orthorhombic SRO in Cmmm, #65
functional: r2SCAN
remark: metallic, and in good metals electrons carry most of the heat
B/G ratio: 2.09
longitudinal sound velocity: 6.23 km/s
speed of sound (transverse waves): 3.37 km/s
mean sound velocity v$_m$: 3.76 km/s
Θ$_D$: 488 K
minimum phonon thermal conductivity: 1.4 W m-1 K-1
experiment: SrRuO3 (Pnma): longitudinal speed of sound = 6.31 km/s (at 97% of the theoretical density, at room temperature, by ultrasonic pulse-echo, on a sintered polycrystal), transverse speed of sound = 3.083 km/s (polycrystal, 295 K, experimental column of Table IV), Debye temperature = 413 K (polycrystal, calorimetric, T^3 term of the low-temperature specific heat)

rhombohedral V$_6$Zn in R-3, #148
functional: r2SCAN
remark: metallic, and in good metals electrons carry most of the heat
B/G ratio: 2.45
longitudinal sound velocity: 5.74 km/s
speed of sound (transverse waves): 2.95 km/s
mean sound velocity v$_m$: 3.30 km/s
Θ$_D$: 413 K
minimum phonon thermal conductivity: 1.1 W m-1 K-1

Mg2ZnGa2 in Amm2
functional: r2SCAN
remark: metallic, and in good metals electrons carry most of the heat
B/G ratio: 2.67
longitudinal sound velocity: 4.32 km/s
speed of sound (transverse waves): 2.16 km/s
mean sound velocity v$_m$: 2.42 km/s
Θ$_D$: 276 K
minimum phonon thermal conductivity: 0.70 W m-1 K-1

La4Co3Al16 in P4/mmm
functional: r2SCAN
remark: metallic, and in good metals electrons carry most of the heat
B/G ratio: 1.31
longitudinal sound velocity: 6.24 km/s
speed of sound (transverse waves): 3.84 km/s
mean sound velocity v$_m$: 4.24 km/s
Θ$_D$: 473 K
minimum phonon thermal conductivity: 1.1 W m-1 K-1

WCr2Rh9 in R3m
functional: r2SCAN
remark: metallic, and in good metals electrons carry most of the heat
B/G ratio: 1.88
longitudinal sound velocity: 6.00 km/s
speed of sound (transverse waves): 3.35 km/s
mean sound velocity v$_m$: 3.73 km/s
Θ$_D$: 463 K
minimum phonon thermal conductivity: 1.2 W m-1 K-1

LiCa3OsO6 in R-3c
functional: r2SCAN
B/G ratio: 1.80
longitudinal sound velocity: 6.14 km/s
speed of sound (transverse waves): 3.46 km/s
mean sound velocity v$_m$: 3.85 km/s
Θ$_D$: 500 K
minimum phonon thermal conductivity: 1.4 W m-1 K-1

V2P2O7 in C2/m
functional: r²SCAN+U
B/G ratio: 2.01
longitudinal sound velocity: 7.79 km/s
speed of sound (transverse waves): 4.26 km/s
mean sound velocity v$_m$: 4.75 km/s
Θ$_D$: 632 K
minimum phonon thermal conductivity: 1.8 W m-1 K-1

rhombohedral LaMg$_2$Au$_2$Ge$_2$ in R-3m, #166
functional: r2SCAN
remark: metallic, and in good metals electrons carry most of the heat
B/G ratio: 2.13
longitudinal sound velocity: 4.01 km/s
speed of sound (transverse waves): 2.15 km/s
mean sound velocity v$_m$: 2.40 km/s
Θ$_D$: 262 K
minimum phonon thermal conductivity: 0.62 W m-1 K-1

triclinic C$_5$H$_6$N$_{10}$O in P-1, #2
functional: r²SCAN+rVV10
B/G ratio: 2.10
longitudinal sound velocity: 4.35 km/s
speed of sound (transverse waves): 2.35 km/s
mean sound velocity v$_m$: 2.62 km/s
Θ$_D$: 374 K
minimum phonon thermal conductivity: 1.2 W m-1 K-1

BiOF in Pnma
functional: r²SCAN+rVV10
B/G ratio: 2.29
longitudinal sound velocity: 3.64 km/s
speed of sound (transverse waves): 1.91 km/s
mean sound velocity v$_m$: 2.14 km/s
Θ$_D$: 262 K
minimum phonon thermal conductivity: 0.71 W m-1 K-1

rhombohedral MgIr$_3$Si$_7$ in R-3c, #167
functional: r2SCAN
remark: metallic, and in good metals electrons carry most of the heat
B/G ratio: 2.05
longitudinal sound velocity: 6.10 km/s
speed of sound (transverse waves): 3.31 km/s
mean sound velocity v$_m$: 3.70 km/s
Θ$_D$: 448 K
minimum phonon thermal conductivity: 1.2 W m-1 K-1

LiGdPtSn in F-43m
functional: r2SCAN
B/G ratio: 1.91
longitudinal sound velocity: 4.04 km/s
speed of sound (transverse waves): 2.24 km/s
mean sound velocity v$_m$: 2.50 km/s
Θ$_D$: 278 K
minimum phonon thermal conductivity: 0.66 W m-1 K-1

tetragonal BaSrZn in P4/nmm, #129
functional: r²SCAN+rVV10
remark: metallic, and in good metals electrons carry most of the heat
B/G ratio: 1.53
longitudinal sound velocity: 2.83 km/s
speed of sound (transverse waves): 1.67 km/s
mean sound velocity v$_m$: 1.85 km/s
Θ$_D$: 162 K
minimum phonon thermal conductivity: 0.30 W m-1 K-1

rhombohedral Au$_2$BiTe in R-3m, #166
functional: r²SCAN+rVV10
remark: metallic, and in good metals electrons carry most of the heat
B/G ratio: 4.82
longitudinal sound velocity: 3.02 km/s
speed of sound (transverse waves): 1.22 km/s
mean sound velocity v$_m$: 1.38 km/s
Θ$_D$: 142 K
minimum phonon thermal conductivity: 0.36 W m-1 K-1

monoclinic NiIrGa in C2/m, #12
functional: r2SCAN
remark: metallic, and in good metals electrons carry most of the heat
B/G ratio: 2.67
longitudinal sound velocity: 4.99 km/s
speed of sound (transverse waves): 2.49 km/s
mean sound velocity v$_m$: 2.80 km/s
Θ$_D$: 355 K
minimum phonon thermal conductivity: 1.0 W m-1 K-1

tetragonal Ta$_2$Se$_8$I in I422, #97
functional: r²SCAN+rVV10
remark: metallic, and in good metals electrons carry most of the heat
B/G ratio: 2.57
longitudinal sound velocity: 2.60 km/s
speed of sound (transverse waves): 1.32 km/s
mean sound velocity v$_m$: 1.48 km/s
Θ$_D$: 147 K
minimum phonon thermal conductivity: 0.33 W m-1 K-1

monoclinic C$_{16}$H$_{17}$N in P2$_1$, #4
functional: r²SCAN+rVV10
B/G ratio: 2.32
longitudinal sound velocity: 3.62 km/s
speed of sound (transverse waves): 1.89 km/s
mean sound velocity v$_m$: 2.12 km/s
Θ$_D$: 302 K
minimum phonon thermal conductivity: 0.95 W m-1 K-1

rhombohedral Sc$_8$C$_3$OSe$_3$ in R-3m, #166
functional: r2SCAN
remark: metallic, and in good metals electrons carry most of the heat
B/G ratio: 1.43
longitudinal sound velocity: 7.17 km/s
speed of sound (transverse waves): 4.31 km/s
mean sound velocity v$_m$: 4.77 km/s
Θ$_D$: 557 K
minimum phonon thermal conductivity: 1.4 W m-1 K-1

Cs2PdI2Cl4 in I4/mmm
functional: r²SCAN+rVV10
B/G ratio: 1.85
longitudinal sound velocity: 2.79 km/s
speed of sound (transverse waves): 1.56 km/s
mean sound velocity v$_m$: 1.74 km/s
Θ$_D$: 163 K
minimum phonon thermal conductivity: 0.33 W m-1 K-1

monoclinic PdTe$_2$O$_5$ in C2/c, #15
functional: r²SCAN+rVV10
B/G ratio: 1.57
longitudinal sound velocity: 3.66 km/s
speed of sound (transverse waves): 2.15 km/s
mean sound velocity v$_m$: 2.38 km/s
Θ$_D$: 291 K
minimum phonon thermal conductivity: 0.74 W m-1 K-1

orthorhombic Mo$_3$Mn$_3$B$_4$ in Amm2, #38
functional: r2SCAN
remark: metallic, and in good metals electrons carry most of the heat
B/G ratio: 1.36
longitudinal sound velocity: 7.86 km/s
speed of sound (transverse waves): 4.79 km/s
mean sound velocity v$_m$: 5.29 km/s
Θ$_D$: 725 K
minimum phonon thermal conductivity: 2.1 W m-1 K-1

cubic BaSr$_{12}$Ag$_6$ in Im-3, #204
functional: r2SCAN
remark: metallic, and in good metals electrons carry most of the heat
B/G ratio: 2.13
longitudinal sound velocity: 2.61 km/s
speed of sound (transverse waves): 1.40 km/s
mean sound velocity v$_m$: 1.57 km/s
Θ$_D$: 134 K
minimum phonon thermal conductivity: 0.25 W m-1 K-1

BaNi2Sn in Pmmn
functional: r2SCAN
remark: metallic, and in good metals electrons carry most of the heat
B/G ratio: 2.68
longitudinal sound velocity: 3.58 km/s
speed of sound (transverse waves): 1.79 km/s
mean sound velocity v$_m$: 2.00 km/s
Θ$_D$: 209 K
minimum phonon thermal conductivity: 0.49 W m-1 K-1

Y3AgN in Imma
functional: r2SCAN
remark: metallic, and in good metals electrons carry most of the heat
B/G ratio: 1.96
longitudinal sound velocity: 5.03 km/s
speed of sound (transverse waves): 2.77 km/s
mean sound velocity v$_m$: 3.09 km/s
Θ$_D$: 330 K
minimum phonon thermal conductivity: 0.76 W m-1 K-1

tetragonal La$_2$Ni$_4$ZnSi$_3$ in P-4m2, #115
functional: r2SCAN
remark: metallic, and in good metals electrons carry most of the heat
B/G ratio: 2.76
longitudinal sound velocity: 5.24 km/s
speed of sound (transverse waves): 2.59 km/s
mean sound velocity v$_m$: 2.90 km/s
Θ$_D$: 341 K
minimum phonon thermal conductivity: 0.90 W m-1 K-1

tetragonal La$_2$MnRh$_3$As$_4$ in P-4m2, #115
functional: r2SCAN
remark: metallic, and in good metals electrons carry most of the heat
B/G ratio: 2.90
longitudinal sound velocity: 4.64 km/s
speed of sound (transverse waves): 2.26 km/s
mean sound velocity v$_m$: 2.53 km/s
Θ$_D$: 283 K
minimum phonon thermal conductivity: 0.72 W m-1 K-1

cubic Ta$_4$Ni$_2$C in Fd-3m, #227
functional: r2SCAN
remark: metallic, and in good metals electrons carry most of the heat
B/G ratio: 2.13
longitudinal sound velocity: 5.24 km/s
speed of sound (transverse waves): 2.82 km/s
mean sound velocity v$_m$: 3.15 km/s
Θ$_D$: 389 K
minimum phonon thermal conductivity: 1.0 W m-1 K-1

monoclinic Y$_2$CuSi$_2$ in C2/m, #12
functional: r2SCAN
remark: metallic, and in good metals electrons carry most of the heat
B/G ratio: 1.45
longitudinal sound velocity: 6.05 km/s
speed of sound (transverse waves): 3.63 km/s
mean sound velocity v$_m$: 4.01 km/s
Θ$_D$: 445 K
minimum phonon thermal conductivity: 1.0 W m-1 K-1

tetragonal Mg$_4$InSn in P4/mmm, #123
functional: r2SCAN
remark: metallic, and in good metals electrons carry most of the heat
B/G ratio: 1.65
longitudinal sound velocity: 4.66 km/s
speed of sound (transverse waves): 2.70 km/s
mean sound velocity v$_m$: 2.99 km/s
Θ$_D$: 301 K
minimum phonon thermal conductivity: 0.64 W m-1 K-1

orthorhombic lithium metasilicate in Cmc2$_1$, #36
functional: r2SCAN
B/G ratio: 1.49
longitudinal sound velocity: 7.81 km/s
speed of sound (transverse waves): 4.65 km/s
mean sound velocity v$_m$: 5.15 km/s
Θ$_D$: 717 K
minimum phonon thermal conductivity: 2.1 W m-1 K-1

orthorhombic TmNiC$_2$ in Amm2, #38
functional: r2SCAN
remark: metallic, and in good metals electrons carry most of the heat
B/G ratio: 1.61
longitudinal sound velocity: 5.99 km/s
speed of sound (transverse waves): 3.49 km/s
mean sound velocity v$_m$: 3.87 km/s
Θ$_D$: 510 K
minimum phonon thermal conductivity: 1.4 W m-1 K-1

orthorhombic Dy$_3$InS$_6$ in Pnnm, #58
functional: r2SCAN
B/G ratio: 2.07
longitudinal sound velocity: 4.82 km/s
speed of sound (transverse waves): 2.61 km/s
mean sound velocity v$_m$: 2.92 km/s
Θ$_D$: 313 K
minimum phonon thermal conductivity: 0.73 W m-1 K-1